DFT results

Calculations on the Ta_Nb defect (site 1 of 2) in NbIr (space group Pmma) (1 of 12 replaced) with DFT-LDA yield a density of electronic states g(E) within roughly 0.4 eV on either side of the Fermi level of 0.860 states/eV per atom. In experiments on Co2FeSi (Fm-3m), the ordered moment is 2.6 μB (L2_1 full Heusler, for Fe, 300 K, XMCD at L2). With r²SCAN, we obtain for L21 Co2FeSi a density of electronic states g(E) within roughly 0.4 eV on either side of the Fermi level of 0.389 states/eV per atom, a spin polarization near EF of -29.93 % and a largest on-site spin moment of 3.055 Bohr magnetons. With rVV10, we obtain for a (010) film of KCNS (about 13 Å thick) an electron affinity of 2.01 eV. Calculations on the neutral Ga_Al defect (site 2 of 2) in GaAl2B3N6 (space group Pm) (24-atom cell, μi = μi(pure element)) with r²SCAN yield a defect formation enthalpy ΔHf of 2.04 eV. Calculations on the (001) surface plane of NbRh8 (space group I4/mmm) (t_film = 5.7 Å) with HSE12s yield a density of electronic states g(E) within roughly 0.2 eV on either side of the Fermi level of 1.201 states/eV per atom. With r²SCAN, we obtain for MoRuAl (space group I4mm) a formation energy from the elements of -0.41 eV/atom. With HSE, we obtain for the (101) surface plane of Ag3Te2 (space group P-42_1m) (t_film = 8.3 Å) a vacuum work function of 5.55 eV. With GGA-PBEsol, we obtain for the Pd_Cu defect in orthorhombic SrCuO2 (1 of 8 replaced) an energy of substitution of 0.48 eV. Calculations on the (100) surface plane of SrCa5Zn6 (space group Cmmm) (t_film = 7.8 Å) with HSE12 yield a density of electronic states g(E) within roughly 0.2 eV on either side of the Fermi level of 0.601 states/eV per atom. With HSE06+D3(BJ), we obtain for P substituting for S (site 3 of 4) in W2MoVS8 (space group Imm2) (1 in 16) (remark: doubtful: the cells may differ in a second way, such as a distortion that only some of them made, so their differences needn't come from the stated change) a density of electronic states g(E) within roughly 0.4 eV on either side of the Fermi level of 0.222 states/eV per atom. Calculations on Cd substituting for Ga (6-fold site) in Ga2GeO5 (space group Pnnm) (1 in 8) with r²SCAN+rVV10 (remark: doubtful: it includes the strain energy of another functional's geometry) yield an energy of substitution of 4.15 eV. Calculations on the (110) surface plane of Na4GaI5 (space group C2/m) (t_film = 8.6 Å) with N12 yield an electron affinity of 2.05 eV. Calculations on the Y_Sr defect (12-fold site) in Sr2Ta2O7 (space group Cmcm) (1 of 8 replaced) with TM (remark: doubtful: it includes the strain energy of another functional's geometry) yield an energy of substitution of 0.80 eV. Calculations on the (10-11) surface of Y4Rh2Au (space group R-3m) (12.4 Å film) with HSE (remark: doubtful: it includes the strain energy of another functional's geometry) yield a specific surface energy of 1.21 J m⁻². With HSE12, we obtain for the Mg_Ti defect in Ti3Sn (space group Pm-3m) (1 of 24 replaced) a density of electronic states g(E) within roughly 0.4 eV on either side of the Fermi level of 0.743 states/eV per atom. With r²SCAN, we obtain for TiPdIn (space group P-62m) a V/N of 17.3 Å3/atom. Calculations on the neutral V_Mg defect in K2MgSnTe4 (space group I-42m) (32-atom host supercell) with HSE (remark: doubtful) yield a total magnetic moment per cell of 2 Bohr magnetons. With BEEF-vdW, we obtain for the (110) surface plane of CeCu2In (space group Fm-3m) (t_film = 9.4 Å) a magnetic moment per atom of 0.19 μ_B/atom. Calculations on CsUO3Br (space group P2_1/m) with HLE17 (remark: doubtful) yield a harmonic average of the effective mass of holes over crystal directions of 2.585 m_0. With PET-OMat-S (machine-learned potential), we obtain for Cl substituting for S (site 4 of 4) in W2SnS4Se2 (space group P1) (1 in 16) (remark: doubtful: it includes the strain energy of another functional's geometry) an energy of substitution of -0.69 eV. Calculations on a neutral Nb-on-Mo antisite (site 2 of 2) in a sheet of NbMo2Se6 (27-atom cell) with r²SCAN+D3(BJ) (remark: doubtful: the moment doesn't fit the electron count, so bands are partly filled on this k-mesh) yield a total magnetic moment per cell of 3.75 Bohr magnetons and a largest on-site spin moment of 0.410 Bohr magnetons. Calculations on the B_N defect (site 7 of 7) in HfZr2Ti4N7 (space group R3m) (4.76% B doping) with GGA-PBEsol yield a density of electronic states g(E) within roughly 0.4 eV on either side of the Fermi level of 0.363 states/eV per atom. With r²SCAN, we obtain for a neutral Zr-on-Ru antisite (next to 4 Hf and 4 Zr) in Hf3ZrRu4 (space group Pmmm) (32-atom cell, from the pure elements) a defect formation enthalpy ΔHf of 3.13 eV. Calculations on MgY4Te5 (space group I4/m) with r²SCAN yield a V/N of 28.8 Å3/atom.